We ran DFT-HSE06 on Al₂ScInO₆ in P2₁/c and found that its computed band gap is 4.26 eV.
We ran DFT-PBE on the (112̄0) surface of MoTiNH in R3m (5.9 Å film) and found that its WF is 3.46 eV.
When the (112̄0) surface of Fe₃Mn in P6̄m2 (3.7 Å film) is calculated with PW91 (remark: doubtful), the mean density of states in a window of roughly ±0.2 eV centred on EF is 1.671 states/eV per atom.
We ran WC on N incorporated on the O sublattice (NO) (next to 2 Ge and 1 Sn) in SnZrGeSiO₈ in Pm (12.5% N) and found that its computed max. energy gap near EF is 0.759 eV and its computed energy separation between the highest filled and lowest empty states is 0.759 eV.
When fluorite-type NiSi₂ is calculated with DFT-PBE (remark: doubtful), the mean density of states in a window of roughly ±0.4 eV centred on EF is 0.334 states/eV per atom.
When the (100) surface of GeSiN₂O in P2₁ (4.8 Å film) is calculated with DFT-PBE, the VBM depth below vacuum is 7.05 eV.
We ran SevenNet-l3i5 (machine-learned potential) on a neutral Ga vacancy (site 1 of 2) in AlGaN2 in P3m1 (32-atom cell, from the pure elements) and found that its E_form is 7.18 eV.
We ran DFT-PBE on Bi incorporated on the P sublattice (BiP) (next to 2 Al and 2 Ga) in Al₂GaInP₄ in P4̄m2 (6.25% Bi) and found that its computed max. energy gap near EF is 1.046 eV and its computed energy separation between the highest filled and lowest empty states is 1.046 eV.
When the (010) surface of W2GeSi3 in Amm2 (9.2 Å film) is calculated with PBE+rVV10L, the WF is 4.48 eV.
We ran PBE+D3 on Sb4Se3Te3 in P-1 and found that its computed band gap is 0.00 eV. In experiments on Sb2Se1.5Te1.5 (alloy), the optical gap is 0.09 eV (optical properties).
When chalcopyrite GaAgS₂ is calculated with DFT-r2SCAN, the volume per atom is 21.5 Å³ per atom. Experimentally, it has a volume of 21.30 Å³/atom (diffraction).
When the (100) surface of InAl2AsSb2 in I-4m2 (8.6 Å film) is calculated with DFT (LDA), the surface energy per unit area is 0.64 J m-2.
We ran DFT-PBE on the (010) surface of FeNi in Cmmm (5.4 Å film) and found that its mean density of states in a window of roughly ±0.2 eV centred on EF is 1.051 states/eV per atom, its spin polarization near EF is -65.57 % and its largest local magnetic moment (spin contribution) is 2.974 μ_B.
When Al3InN4 in P-43m is calculated with DFT-PBEsol, the computed max. energy gap near EF is 2.467 eV and the computed energy separation between the highest filled and lowest empty states is 2.467 eV.
When the (112̄0) surface of SrRbCO₃F in P6̄m2 (13.2 Å film) is calculated with DFT-r2SCAN, the electron affinity (EA) is 1.26 eV.
We ran PET-OMAD-S+D3(BJ) (machine-learned potential) on ZrNCl in R3̄m and found that its volume per atom is 16.3 Å³ per atom. When it is measured, the volume is 17.29 Å³/atom (diffraction).
We ran PET-OMAD-S (machine-learned potential) on Rb₆PAs in P6̄m2 and found that its heat of formation is -0.21 eV atom⁻¹.
We ran DFT (LDA) on a neutral W-on-Mo antisite defect (WMo) (site 2 of 2) in MoWS₃Te in Imm2 (24-atom cell, from the pure elements) (remark: doubtful: it includes the strain energy of another functional's geometry) and found that its E_form is 0.17 eV.
We ran DFT-PBEsol on the (010) surface of Cs₂O₆BrCl in Cm (6.4 Å film) and found that its computed band gap is 4.42 eV.
We ran DFT-PBE on HgCdSSe in R3m and found that its heat of formation is -0.40 eV atom⁻¹.
When a neutral Te vacancy (VTe) in Sn₂S₂SeTe in P3m1 (24-atom cell, from the pure elements) is calculated with vdW-DF-C09 (remark: doubtful: it includes the strain energy of another functional's geometry), the E_form is 0.52 eV.
We ran DFT-PBE on bcc Au and found that its volume per atom is 18.0 Å³ per atom. Experiment gives Au (Fm-3m) a volume of 16.88 Å³/atom (293 K, diffraction).
We ran DFT-PBE on the (110) surface of InN in F4̄3m (10.6 Å film) and found that its electron affinity (EA) is 4.56 eV. In the lab, InN (P63mc) shows an electron affinity of 5.8 eV (approximate value).
When LiFeP in P4/nmm is calculated with DFT-PBEsol, the unit cell dimension a is 3.661 angstrom, the c-axis length is 5.866 angstrom, the theoretical density is 3.962 g/cm³, the average nearest-neighbor distance is 2.337 angstrom and the shortest interatomic distance is 2.200 angstrom. In experiments on it, a = 3.694, c = 6.045 Å (tetragonal Cu2Sb type, powder X-ray diffraction).